First-principles data

PBE gives monoclinic AlNbO4 ((100) biaxial strain, ε = +1.5%) a volume of 12.3 Å3/atom.
MACE-MPA-0 (machine-learned potential) gives CaOsS3 in Pm-3m (remark: without LO-TO splitting) a maximum zone-center phonon frequency (no LO-TO splitting) of 286 1/cm.
PBEsol gives monoclinic Ga3NPAs in Cm ((001) biaxial strain, ε = +0.5%) a longest P bond length in the first coordination shell of 2.385 Å and an ε_⊥ (normal to the (001) plane) of -0.418 %.
r2SCAN predicts that orthorhombic CaSeO4 in Cmcm (constrained to the CaSO4 lattice) has a lowest ω_opt(Γ) (< 0 if imaginary) of 34.97 1/cm.
MACE-MPA-0 (machine-learned potential) gives orthorhombic ordered SrHf0.5Ti0.5O3 in Amm2 (uniaxial [100] strain of -1.2%) a volume of 13.4 Å3/atom.
PET-OMat-S (machine-learned potential) predicts that monoclinic Lu2Ru3Fe3Si4 in P2/m (remark: without LO-TO splitting) has a maximum zone-center phonon frequency (no LO-TO splitting) of 463 1/cm.
LDA predicts that trigonal BaSn2Bi2 in P-3m1 (remark: without LO-TO splitting) has a maximum zone-center phonon frequency (no LO-TO splitting) of 101 1/cm.
r2SCAN predicts that a sheet of CrOCl has a lowest ω_opt(Γ) (< 0 if imaginary) of 92.95 1/cm.
PBE gives hexagonal Nb2Ni3Ga in P6_3/mmc a volume of 13.6 Å3/atom.
rigid-ion Morse (force field) predicts that orthorhombic ZrSi3O8 in Immm has a volume of 9.5 Å3/atom.
PBE gives tetragonal TiWO5 in I4mm a volume of 17.7 Å3/atom.
MACE-MPA-0 (machine-learned potential) gives orthorhombic ordered TaW0.5Mo0.5Si4 in Cmm2 ((100) biaxial strain, ε = -2%) a volume of 13.5 Å3/atom.
PBE gives hexagonal ZnTe in P6_3mc a polycrystalline shear modulus in the Voigt-Reuss-Hill approximation of 22.36 GPa, a Young's modulus E in the Hill approximation of 57.38 GPa, a C11 of 76.09 GPa, a C12 of 31.91 GPa and a C13 of 22.62 GPa. Measurements on ZnTe (F-43m) find a shear modulus of 23.5 GPa and a Young's modulus of 61.1 GPa.
r2SCAN predicts that cubic Pb in Im-3m has an electronic density of states near the Fermi level (within about 0.2 eV) of 0.560 states/eV per atom and an average Fermi velocity of 13.83 10⁵ m/s.
r2SCAN+rVV10 predicts that a 2D sheet of PtSe (constrained to the PtTe lattice) has a workfunction of 5.40 eV.
PBE predicts that hexagonal Co4MgGe in P-6m2 (P = 15 GPa) has an electronic density of states near the Fermi level (within about 0.2 eV) of 1.476 states/eV per atom, a spin polarization near E_F of -60.02 % and a highest spin moment of any atom of 1.161 Bohr magnetons.
AM05 gives Zn4S3Se in P3m1 (+1% biaxial strain in the (0001) plane) an E_strained − E_unstrained of 1.561 meV atom⁻¹ and a mean in-plane normal stress in the tension-positive convention of 1.294 GPa.
PBEsol predicts that cubic MnFe2Si in Fm-3m has a volume of 10.5 Å3/atom. Experiment gives MnFe2Si (Fm-3m) a volume of 10.92 Å³/atom (diffraction).
PBE predicts that orthorhombic ordered Hg0.5Zn0.5O in Cmmm (uniaxial [100] strain of +3.6%) has a longest Zn bond length in the first coordination shell of 2.022 Å and a mean ε_trans of -1.056 %.
r2SCAN predicts that zinc-blende SiGe in F-43m has a computed energy band gap of 0.78 eV. When Si0.5Ge0.5 (alloy, amorphous) is measured, the optical gap is 1.45 eV (film, hydrogenated a-Si,Ge:H, about 50 at.% Ge, glow discharge, Tauc plot).
PBE+U predicts that tetragonal Ca2Cr2BO7 in P-42_1m has a unit cell dimension a of 7.498 Å and a lattice parameter c of 5.318 Å.
MACE-MPA-0 (machine-learned potential) gives monoclinic YAlO3 in Cm (remark: without LO-TO splitting) a maximum zone-center phonon frequency (no LO-TO splitting) of 834 1/cm.
PBE gives monoclinic Zr3CN2 in C2/m a unit cell dimension a of 17.02 Å, a b of 3.281 Å, a lattice parameter c of 5.685 Å, a mass per unit volume of 6.962 g/cm3 and an average nearest-neighbor distance of 2.301 Å.
PBEsol predicts that alpha-Si3N4 ((0001) in-plane biaxial strain of -2.4%, no out-of-plane cell relaxation) (remark: without LO-TO splitting) has a maximum zone-center phonon frequency (no LO-TO splitting) of 1069 1/cm. In the lab, unstrained Si3N4 (P31c) shows a highest zone-centre phonon of 1034 cm⁻¹ (powder, Raman spectroscopy at room temperature).
PBE+U predicts that monoclinic Cs2K2Fe3O6 in C2/m has a total magnetic moment per atom of 0.00 Bohr magnetons per atom.
LAK gives rhombohedral AgAl in R-3m (initial structure: R-3m) (remark: doubtful) an average Fermi velocity of 9.230 10⁵ m/s.
PBEsol predicts that antiperovskite Ca3NBi in Pm-3m has a hole effective mass (harmonic mean over directions) of 0.113 m_0.
PBE predicts that monoclinic MgMnO2 in C2/m (constrained to the CdMnO2 lattice) has a total magnetic moment per atom of 0.00 Bohr magnetons per atom.
HSE06 predicts that rutile (TiO2) ((110) biaxial strain, ε = -1.5%) has a computed energy band gap of 3.45 eV. Measurements on unstrained TiO2 (rutile, P42/mnm) find a band gap of 3.06 eV (298 K).
PW91 predicts that tetragonal LiZnBiS4 in I-4 (P = 0.5 GPa) has a computed minimum direct band gap of 0.640 eV.
HSEsol predicts that a 2D sheet of ordered PtZr0.5Ti0.5S4 (constrained to the Hf2ZrTiS8 lattice) has a computed energy band gap of 1.58 eV.
PBEsol predicts that a 2D sheet of VWSe4 (constrained to the MoWSe4 lattice) has a total magnetic moment per atom of 0.06 Bohr magnetons per atom.